DFT results

Task: estimate the PBEsol, Reuss's bound at 300 K result for Ti2Be17 in R-3m.
Answer: PBEsol Reuss bulk modulus K_R at 300 K 122.9 GPa

Q: What does a learned potential, quasi-harmonic to first order, on a structure that the potential relaxed and DFT didn't give for GdCo4B4 in P4_2/n?
A: The mean linear thermal expansivity at 300 K calculated with a machine-learned force field (MLFF) is 7.0 ppm/K, the average linear CTE (300–1000 K, MLIP) is 8.5 ppm/K, the average Grüneisen parameter at 300 K from a machine-learning potential is 1.43, the thermal pressure coefficient αK_T at 300 K (MLIP) is 4.40 MPa/K, the axial thermal expansivity along a at T = 300 K using a machine-learned force field is 7.7 ppm/K and the α_b (300 K, MLIP) is 7.7 ppm/K.

Task: estimate the a calculation of effective masses (r2SCAN on HSE06's structure, without spin-orbit coupling) result for Ga2AlN3 in Pmn2_1.
Answer: hole effective mass in the lightest direction 0.32 m_e, effective hole mass m_h* along the direction of largest mass 23.42 m_e, splitting between the top two valence bands at the VBM 0.43 eV, closest approach in energy of the next band to the lowest conduction band in the vicinity of the CBM 0.81 eV and minimum VB1–VB2 splitting over states near the VBM 0.12 eV

Q: What does DFT (r2SCAN) give for Na3BN2 in Immm?
A: The density ρ is 2.21 g/cc, the decomposition energy (negative if stable) is 100 meV per atom and the cohesive energy of the solid is 3.71 eV atom⁻¹.
In the lab, Na3BN2 (monoclinic, P21/c) shows a density of 2.1 g/cm³.

Q: What does r2SCAN+rVV10 give for LaO(IO3) in P21/c?
A: The total magnetic moment per atom is 0.0 μ_B/atom.

Q: What does DFT (r2SCAN) give for ScAcO3 in Imma?
A: The calculated E_P at the smallest direct gap is 0.08 eV.

Q: What does r2SCAN+D4 give for BiBrCl2 in Immm?
A: The electron DOS mass is 1.64 m_e, the closest approach in energy of the next band to the lowest conduction band in the vicinity of the CBM is 2.15 eV, the smallest principal value of the conduction-band effective mass tensor is 0.06 m_e, the energy of the next band above the CBM at the same k-point, relative to the CBM is 2.31 eV, the valence-band DOS effective mass is 3.17 m_e and the minimum VB1–VB2 splitting over states near the VBM is 0.35 eV.

Q: What does r2SCAN+U give for SrNiO2 in Fd-3m?
A: The density ρ is 5.91 g/cc and the decomposition energy (negative if stable) is 179 meV per atom.

Task: estimate the hybrid DFT (HSE06) result for Na2MgSnTe4 in Pmn2_1.
Answer: calculated E_g (direct) 1.66 eV and calculated E_g^SOC 1.52 eV

Task: estimate the DFT (PBEsol) result for Ni2AlSi in Fm-3m.
Answer: minimum eigenvalue of the electron-phonon resistivity tensor ρ_e-ph at 300 K 10.58 uOhm cm, maximum-to-minimum directional resistivity ratio 1.00 and ρ(300 K) for 8 nm × 8 nm wire 23.8 uOhm cm

Q: What does r2SCAN+rVV10 with independent particles and HSE06's gap, at long wavelengths give for calcium carbodiimide in R-3m?
A: The static birefringence Δn (IPA) is 0.558 and the static refractive index in the independent-particle approximation is 1.84.

Task: estimate the DFT (r2SCAN) result for LiNbRhAl in P4/nmm.
Answer: density ρ 6.04 g/cc, decomposition energy (negative if stable) 152 meV per atom, cohesive energy of the solid 4.71 eV atom⁻¹ and total DOS at the Fermi energy 0.47 per eV per atom

Q: What does r2SCAN+rVV10, averaged at 300 K give for Mn3Ge2Te5 in P-3m1?
A: The average hole effective mass is 0.40 m_e.

Task: estimate the hybrid DFT (HSE06) result for Zn2InGaO5 in P6_3/mmc.
Answer: calculated bandgap 3.1 eV
When it is measured, the band gap is 3.16 eV (powder, diffuse reflectance).

Q: What does hybrid DFT (HSE06) give for HBr phase III in Cmc21?
A: The calculated E_g (direct) is 5.99 eV.

Q: What does DFT (PBEsol) give for NaHg in Cmmm?
A: The cell volume per atom is 25 Å³/atom.
Experimentally, NaHg (Cmcm) has a volume of 25.26 Å³/atom (diffraction).

Q: What does hybrid DFT (HSE06) give for K6MgO4 in P63mc?
A: The calculated E_g (direct) is 3.15 eV.

Q: What does hybrid DFT (HSE06) give for TeO2 in P21/c?
A: The calculated bandgap is 4.1 eV.
Experimentally, TeO2 (α, P41212) has an optical gap of 3.75 eV.

Q: What does r2SCAN+D4 give for TaO2(OH) in Ima2?
A: The total magnetic moment per atom is 0.0 μ_B/atom.

Task: estimate the DFT (r2SCAN) result for Mg4Rh7P6 in Im-3m.
Answer: total magnetic moment per atom 0.0 μ_B/atom

Task: estimate the hybrid DFT (HSE06) result for Ga4(NH3)(NH2)Cl9 in P1.
Answer: calculated E_g (direct) 5.35 eV

Task: estimate the DFT (r2SCAN) result for Na3Hg6Sn4F23 in P1.
Answer: formation enthalpy -2.3 eV atom⁻¹

Task: estimate the G0W0@r2SCAN result for rubidium germanium trichloride in P2_1/m.
Answer: calculated E_g,dir − E_g (G0W0, no excitonic effects) 0.01 eV

Task: estimate the r2SCAN, averaged at 300 K result for magnesium carbodiimide in R-3m.
Answer: average hole effective mass 1.593 m_e